{"formula": "rhombohedral CdHgS2", "sg": "R3m, no. 160", "case": "ε_biax = +0.75% in the (10-10) plane", "xc": "r²SCAN", "total energy per atom referenced to zero strain [meV/atom]": 0.667, "average in-plane stress (tensile positive) [GPa]": 0.556}
{"formula": "hexagonal AgPbY", "sg": "P63/mmc, no. 194", "xc": "PBEsol", "mean atomic volume [Å³/atom]": 23.8}
{"formula": "monoclinic HfSSe2TeZr", "sg": "Pm, no. 6", "xc": "HSE03", "theoretical band gap [eV]": 0.34}
{"formula": "orthorhombic BrI", "sg": "Cmcm, no. 63", "case": "ε_biax = -1% in the (001) plane", "xc": "rev-vdW-DF2", "remark": "doubtful: it relaxed to a cell whose proportions differ from the given one's by over 8%", "mean atomic volume [Å³/atom]": 35.5}
{"formula": "rhombohedral Ag6Pd", "sg": "R-3m, no. 166", "case": "at 10 gigapascals", "xc": "PBEsol", "electronic density of states near the Fermi level (within about 0.2 eV) [states/eV per atom]": 0.263}
{"formula": "tetragonal F5Fr2Pt", "sg": "P4/mmm, no. 123", "xc": "PBEsol", "electronic density of states near the Fermi level (within about 0.2 eV) [states/eV per atom]": 0.062}
{"formula": "orthorhombic FeO6Pb2Ta", "sg": "Pmm2, no. 25", "case": "uniaxial [001] strain of +2%", "xc": "PBEsol", "remark": "not the ground state", "mean atomic volume [Å³/atom]": 12.8}
{"formula": "tetragonal In5Ni2Zr", "sg": "I4/mmm, no. 139", "case": "ε_biax = +0.5% in the (001) plane", "xc": "AM05", "electronic density of states near the Fermi level (within about 0.2 eV) [states/eV per atom]": 0.377, "total energy per atom referenced to zero strain [meV/atom]": 0.599, "average in-plane stress (tensile positive) [GPa]": 0.869}
{"formula": "trigonal Ir2Mo3Nb4", "sg": "P-3m1, no. 164", "xc": "HSE06", "theoretical band gap [eV]": 0.00}
{"formula": "monoclinic As2CsO7V", "sg": "C2, no. 5", "xc": "HSE06", "theoretical band gap [eV]": 3.29}
{"formula": "trigonal S2Se4TiZr2", "sg": "P3m1, no. 156", "xc": "r2SCAN+D3(BJ)", "mean atomic volume [Å³/atom]": 23.4}
{"formula": "rhombohedral SeTe2", "sg": "R3m, no. 160", "xc": "HSE06+D3", "theoretical minimum direct energy gap [eV]": 1.096}
{"formula": "rhombohedral InPd6", "sg": "R-3, no. 148", "xc": "PBEsol", "electronic density of states near the Fermi level (within about 0.2 eV) [states/eV per atom]": 0.872}
{"formula": "HfZrAg4", "sg": "Immm", "xc": "MACE-MPA-0 (machine-learned potential)", "remark": "without LO-TO splitting", "highest optical phonon frequency at Γ [cm⁻¹]": 173}
{"formula": "trigonal Br2Cl4Pb3", "sg": "P-3m1, no. 164", "xc": "MS2", "remark": "doubtful: it includes the strain energy of another functional's geometry", "formation energy from the elements [eV/atom]": -1.10}
{"formula": "WInOCl4", "sg": "C2/m", "xc": "LDA", "formation energy from the elements [eV/atom]": -1.58}
{"formula": "rhombohedral Al4CuNi2", "sg": "R-3m, no. 166", "xc": "AM05", "electronic density of states near the Fermi level (within about 0.2 eV) [states/eV per atom]": 0.472}
{"formula": "In2W3O12", "sg": "Pbcn", "case": "+1.5% biaxial strain in the (001) plane", "xc": "HSE06", "cell length a [Å]": 13.80, "length of lattice vector b [Å]": 9.864, "lattice constant c [Å]": 9.698, "mass per unit volume [g/cm³]": 4.896, "⟨dNN⟩ [Å]": 1.808, "shortest center-to-vertex distance in the O coordination polyhedron [Å]": 1.762, "experiment": "In2W3O12 (Pbcn): a = 13.382, b = 9.614, c = 9.713 Å (diffraction, on the paper's own axes)"}
{"formula": "tetragonal Al4ScTa2", "sg": "I4/mmm, no. 139", "xc": "MS-PBEl", "electronic density of states near the Fermi level (within about 0.2 eV) [states/eV per atom]": 0.388}
{"formula": "orthorhombic Co4FePt", "sg": "Pmm2, no. 25", "xc": "BEEF-vdW", "electronic density of states near the Fermi level (within about 0.2 eV) [states/eV per atom]": 0.999, "spin polarization near the Fermi level [%]": -70.28, "largest local spin magnetic moment μ_spin [μB]": 2.781}
{"formula": "zinc-blende OSr", "xc": "MACE-MPA-0 (machine-learned potential)", "Debye temperature ΘD from the average sound velocity [K]": 237.3, "experiment": "OSr (rock salt, Fm-3m): Debye temperature = 438.1 K (298 K, from elastic constants, Hill average of single-crystal elastic constants, ultrasonic pulse)"}
{"formula": "Ag3Mn3VS8", "sg": "R-3m", "case": "+1.5% biaxial strain in the (0001) plane", "xc": "HSE06", "net magnetization [μB per atom]": 0.87}
{"formula": "orthorhombic Fe2NbZr2", "sg": "Immm, no. 71", "xc": "PBEsol", "bulk modulus K [GPa]": 168}
{"formula": "monoclinic CrPdTe4", "sg": "P2/m, no. 10", "xc": "rev-vdW-DF2", "net magnetization [μB per atom]": 0.45}
{"formula": "hexagonal Ge2W", "sg": "P6222, no. 180", "xc": "SCAN", "electronic density of states near the Fermi level (within about 0.2 eV) [states/eV per atom]": 0.195}
{"formula": "orthorhombic SSeSi", "sg": "Ima2, no. 46", "xc": "r2SCAN+rVV10", "mean atomic volume [Å³/atom]": 26.3}
{"formula": "tetragonal AlFeSn", "sg": "I4mm, no. 107", "case": "ε_biax = +0.75% in the (001) plane", "xc": "PBEsol+DMFT", "largest local d moment surviving at long times in the paramagnet [μB]": 0.888, "maximum instantaneous local moment of a d shell [μB]": 1.837, "quasiparticle mass enhancement": 2.908}
{"formula": "hexagonal Mg3S2Te", "sg": "P63mc, no. 186", "xc": "GAM", "remark": "doubtful: it includes the strain energy of another functional's geometry", "formation energy from the elements [eV/atom]": -0.79}
{"formula": "TaCoNi2Al4", "sg": "P4/mmm", "xc": "LDA", "remark": "doubtful: it includes the strain energy of another functional's geometry", "formation energy from the elements [eV/atom]": -0.45}
{"formula": "rhombohedral CsIO3", "sg": "R3m, no. 160", "case": "ε_biax = -0.8% in the (0001) plane", "xc": "PBEsol", "remark": "doubtful: two programs disagree under PBEsol", "hole effective mass (harmonic mean over directions) [m_e]": 0.708}
{"formula": "tetragonal Ag4PtSc5", "sg": "P4/mmm, no. 123", "xc": "PET-OMat-S (machine-learned potential)", "remark": "without LO-TO splitting", "highest optical phonon frequency at Γ [cm⁻¹]": 234}
{"formula": "monoclinic P5Y", "sg": "P21/m, no. 11", "case": "uniaxial [100] strain of +2%", "xc": "HSE06", "mean atomic volume [Å³/atom]": 20.4}